monoclinic Si6CSn2Ge3 (space group C2, no. 5) was studied in DFT (r2SCAN), where its enthalpy of formation equals 0.2 eV/atom. orthorhombic ScNbO4 (space group Cmc21, no. 36) ((001)-plane biaxial strain: +0.8%) was studied in DFT (r2SCAN), where its atomic volume equals 13 Å³ per atom. Within DFT-PBEsol, trigonal CaInVF6 (space group P312, no. 149) (uniaxial [0001] strain of -2.25%) (remark: doubtful: the cell isn't fully relaxed) is found to have a magnetic moment of 0.2 μB/atom. Within DFT (r2SCAN), orthorhombic Rb2VCl3F (space group Immm, no. 71) (remark: not the ground state) is found to have an enthalpy of formation of -2.3 eV/atom. FeSi (space group P6/mmm) (on the lattice of FeGe) was studied in HISS (remark: doubtful; without LO-TO splitting), where its highest optical phonon frequency at Γ equals 349 cm⁻¹. Experimentally, unstrained FeSi (cubic, P213) has a highest zone-centre phonon of 466 cm⁻¹ (single crystal, 20 K, infrared reflectivity with Kramers-Kronig analysis). orthorhombic Na3InP2 (space group Ibam, no. 72) ((001)-plane biaxial strain: -3%) was studied in DFT-PBEsol, where its lowest ω_opt(Γ) (< 0 if imaginary) equals 20.70 cm⁻¹. tetragonal MgAl2SnAs4 (space group I-42m, no. 121) was studied in r2SCAN+D3(BJ), where its atomic volume equals 25 Å³ per atom. monoclinic BiSbSe2Te (space group P21/m, no. 11) (3 GPa) was studied in r2SCAN+rVV10, where its calculated band gap E_g equals 0.5 eV. When BiSbSe2Te (phase not stated) at ambient pressure is measured, the band gap is 0.3 eV (single crystal, approximate, bulk gap of topological insulator).